{"compound": "HfWNb2O8", "space_group": "Pmmm", "method": "DFT-PBE", "density of electronic states g(E) within roughly 0.4 eV on either side of the Fermi level [states/eV per atom]": 0.498}
{"compound": "TaCu3Te4", "space_group": "#215", "method": "DFT (r2SCAN)", "remark": "without LO-TO splitting", "ω_max(Γ) [1/cm]": 224}
{"compound": "Mn2SSe", "space_group": "#156", "system": "(10-10) in-plane biaxial strain of +0.8%", "method": "PET-OMat-S (machine-learned potential)", "remark": "not the ground state", "volume [A^3/atom]": 24.5}
{"compound": "WC-type MoN", "space_group": "#187", "system": "under uniaxial strain of +1% in the [1-100] direction", "method": "DFT (LDA)", "density of electronic states g(E) within roughly 0.2 eV on either side of the Fermi level [states/eV per atom]": 0.526, "Fermi velocity averaged over the Fermi surface [10⁵ m/s]": 6.411, "energy difference ΔE with respect to the unstrained lattice [meV/atom]": 1.768, "longitudinal stress in uniaxial tension (+) or compression (−) [GPa]": 5.567}
{"compound": "spinel Ni2CuS4", "method": "DFT (r2SCAN)", "volume [A^3/atom]": 15.4}
{"compound": "Cd2SSe", "space_group": "R-3m", "method": "DFT-PBE", "remark": "doubtful", "density of electronic states g(E) within roughly 0.2 eV on either side of the Fermi level [states/eV per atom]": 0.113}
{"compound": "orthorhombic MgSiN2", "space_group": "Pna21", "system": "-1% biaxial strain in the (100) plane", "measured": "MgSiN2 (Pna21): a = 5.282, b = 6.459, c = 4.986 Å (293 K, powder XRD, on the paper's own axes); unstrained MgSiN2 (Pna21): density = 3140 kg/m³ (ceramic, 300 K)", "method": "DFT-PBEsol", "lattice constant a [angstrom]": 5.316, "lattice parameter b [angstrom]": 6.405, "c-axis lattice parameter [angstrom]": 4.944, "volumetric mass density [g cm⁻³]": 3.173, "⟨d_NN⟩ [angstrom]": 1.819, "shortest Si–neighbor distance in the first coordination shell [angstrom]": 1.730}
{"compound": "CrCS", "space_group": "#31", "system": "under uniaxial strain of -1.5% in the [001] direction", "method": "PET-MAD-S 1.6 (machine-learned potential)", "volume [A^3/atom]": 11.0}
{"compound": "Mo3WS8", "space_group": "#25", "method": "r²SCAN+D3(BJ)", "remark": "doubtful", "electron effective mass m* [m_e]": 0.72}
{"compound": "hexagonal BiNa3", "space_group": "#194", "method": "DFT-PBEsol", "remark": "without LO-TO splitting", "ω_max(Γ) [1/cm]": 182}
{"compound": "Ni12Nd2As7", "space_group": "#174", "method": "DFT-PBE", "E_form [eV per atom]": -0.53}
{"compound": "LiNbO2", "space_group": "P63/mmc", "system": "-3.6% uniaxial strain along [0001]", "method": "DFT (LDA)", "hole effective mass m_h* harmonically averaged over directions [m_e]": 0.567}
{"compound": "Al2Nb", "space_group": "#139", "system": "P = 6 GPa", "method": "PET-OMAD-S (machine-learned potential)", "volume [A^3/atom]": 15.5}
{"compound": "AlIn5P4As2", "space_group": "#156", "system": "(0001) in-plane biaxial strain of -3%", "method": "GFN1-xTB (tight binding)", "volume [A^3/atom]": 24.8}
{"compound": "FeNaO2", "space_group": "#12", "system": "under uniaxial strain of +2% in the [001] direction", "measured": "unstrained FeNaO2 (R-3m): saturation moment per atom = 1.25 μB (in a saturating field, pulsed-field magnetization to 25 T)", "method": "DFT (LDA)", "magnetic moment per atom [Bohr magnetons per atom]": 0.00}
{"compound": "Al3Cu3AgPt5", "space_group": "#10", "system": "(100) in-plane biaxial strain of -3%", "method": "RPBE", "density of electronic states g(E) within roughly 0.4 eV on either side of the Fermi level [states/eV per atom]": 0.220}